Calculated properties

* Ca3Zn2Ge4 (space group C2/m): GGA-PBEsol lowest optical phonon at the zone centre (negative if imaginary) 44.20 cm⁻¹
* orthorhombic Ba2Ag4InSn3 (space group C222): HSE density of states within about 0.4 eV of the Fermi level 0.441 states/eV per atom
* K2NaBi (space group P63/mmc): GGA-PBEsol bulk modulus 14 GPa
* IrO3 (space group R-3c), (11-20) surface, 9.6 Å film: HSE density of states within about 0.2 eV of the Fermi level 0.328 states/eV per atom
* triclinic NaIBr3 (space group P-1): WC calculated band gap 1.5 eV
* cubic Rb2ZrBr6 (111) surface (space group Fm-3m), 12.3 Å thick layer: HISS ionization potential 7.6 eV
* orthorhombic Ba2ZnS3 (space group Pnma): r²SCAN calculated widest gap near the Fermi level 2.359 eV, calculated gap between filled and empty levels 2.359 eV [experimental value: band gap 3.18 eV (powder, optical absorption spectrum)]
* L12 PtCu3, Bi at the Pt position, 1 in every 8 substituted: BEEF-vdW (remark: doubtful: it includes the strain energy of another functional's geometry) substitution energy 1.3 eV
* triclinic CsLi2YBr6 (space group P1), neutral Br-site vacancy (site 4 of 6), supercell size: 30 atoms: HSE calculated widest gap near the Fermi level 4.231 eV, calculated gap between filled and empty levels 1.172 eV, net spin moment of the cell 1 μB, largest spin moment on one atom 0.296 μB
* B6P5Sb (space group Cm), S substituting for P (site 4 of 5), 1 in 10: PET-OMAD-S (machine-learned potential) substitution energy 1.1 eV
* trigonal BaI2 (space group P31m): HSE06@PBE calculated widest gap near the Fermi level 3.933 eV, calculated gap between filled and empty levels 3.933 eV
* tetragonal MoIr2 (001) surface (space group I4_1/amd), 11.5 Å thick layer: rev-vdW-DF2 work function 5.3 eV
* orthorhombic Ca2MgPAs (100) surface (space group Cmc2_1), 8.4 Å thick layer: HSE calculated smallest direct gap 1.206 eV
* hexagonal WNi3 (space group P6_3/mmc): MACE-MPA-0 (machine-learned potential) (remark: without LO-TO splitting) highest zone-center phonon 230 cm-1
* V2GaC (space group R3m): mTASK density of states within about 0.2 eV of the Fermi level 0.506 states/eV per atom, mean Fermi velocity 3.477 10⁵ m/s
* orthorhombic Sr2PtNi3Ge4 (space group C222), Zn at the Ni position (4-fold site), 1 in every 9 substituted: GGA-PBEsol density of states within about 0.4 eV of the Fermi level 0.528 states/eV per atom